Task: estimate the DFT (r2SCAN) result for monoclinic CoH6Li5Mn2P2 [C2/m].
Answer: volume 10.6 A^3/atom

Q: What does DFT (r2SCAN) give for La2CI2 [R-3m]?
A: The volume is 32.8 A^3/atom.

Task: estimate the r²SCAN+rVV10 result for tetragonal niobium selenide (Nb4Se) [P42/m].
Answer: volume 18.4 A^3/atom

Q: What does DFT (r2SCAN) give for tetragonal ClSeV [I41md]?
A: The volume is 21.9 A^3/atom.

Q: What does DFT (PBEsol) give for tetragonal barium strontium tin nitride (Ba2SrSnN) [P4/mmm]?
A: The volume is 30.8 A^3/atom.

Q: What does DFT (r2SCAN) give for Zr5InPb3 [P63/mcm]?
A: The volume is 22.9 A^3/atom.

Task: estimate the r²SCAN+U result for orthorhombic AgBr6MnSb [Pnn2].
Answer: volume 29.6 A^3/atom

Q: What does r²SCAN+rVV10 give for hexagonal barium strontium iodide (Ba2SrI6) [P-6]?
A: The volume is 40.4 A^3/atom.

Task: estimate the DFT (PBE) result for cubic thulium sulfide (TmS) [Fm-3m].
Answer: volume 20.0 A^3/atom

Task: estimate the r²SCAN+rVV10 result for rhombohedral F9K3N2 [R32].
Answer: volume 18.4 A^3/atom

Task: estimate the DFT (r2SCAN) result for YNiRuSi2 [I-4m2].
Answer: volume 15.6 A^3/atom

Q: What does optB86b-vdW give for trigonal cesium palladium bromide (Cs2PdBr6) [P-3m1]?
A: The volume is 33.0 A^3/atom.

Q: What does DFT (r2SCAN) give for cubic Mo-Al compound MoAl12 [Im-3]?
A: The volume is 16.5 A^3/atom.

Experiment gives Cs2ZrF6 (P-3m1) a volume of 19.81 Å³/atom (diffraction).
Task: estimate the DFT (r2SCAN) result for trigonal cesium zirconium fluoride (Cs2ZrF6) [P-3m1].
Answer: volume 19.6 A^3/atom

Task: estimate the DFT (PBE) result for cubic sodium tantalum selenide (Na3TaSe4) [I-43m].
Answer: volume 26.7 A^3/atom

Task: estimate the r²SCAN+rVV10 result for tetragonal rubidium potassium oxide (RbKO) [P4/nmm].
Answer: volume 21.5 A^3/atom

In the lab, BaDy2NiO5 (Immm) shows a volume of 13.75 Å³/atom (diffraction).
Q: What does r²SCAN+U give for orthorhombic barium dysprosium nickel oxide (BaDy2NiO5) [Pnma]?
A: The volume is 13.6 A^3/atom.

Q: What does DFT (r2SCAN) give for orthorhombic Fe-Rh-Al compound Fe8Rh3Al [Pmmm]?
A: The volume is 12.6 A^3/atom.

Q: What does DFT (r2SCAN) give for tetragonal Li-Zr-Tl compound LiZr2Tl [P4/mmm]?
A: The volume is 20.7 A^3/atom.

Task: estimate the DFT (r2SCAN) result for cubic Lu-Co-Ni-Al compound Lu6Co6Ni16Al [Fm-3m].
Answer: volume 13.5 A^3/atom

Task: estimate the r²SCAN+U+rVV10 result for orthorhombic Cl2NNb [Cmcm].
Answer: volume 26.3 A^3/atom

Task: estimate the DFT (r2SCAN) result for rhombohedral sodium lead fluoride (NaPbF3) [R3c].
Answer: volume 15.8 A^3/atom

Q: What does HSEsol give for Hg3Te2S [Imm2]?
A: The volume is 30.8 A^3/atom.

Q: What does r²SCAN+rVV10 give for vacancy-ordered double perovskite I6Rb2Zr?
A: The volume is 42.2 A^3/atom.